How well do first-principles methods describe C18H16O4S2 (P-1)?

Volume. Calculations give 9.29 Å³/atom with r²SCAN+rVV10. Measurements give 10.18 Å³/atom (293 K, diffraction).